First-principles data

Within r2SCAN, of the electrons alone, at long wavelengths, F6GaLiNa2 in R3, #146 is found to have a refractive index of 1.409 and a n_max − n_min of 0.000.
As measured, CdP2 (P43212) has a refractive index of 3.281 (single crystal, at 632.8 nm, along c, 293 K). beta-CdP2 in P43212 was studied in r2SCAN, of the electrons alone, at long wavelengths, where its refractive index equals 2.985 and its n_max − n_min equals 0.097.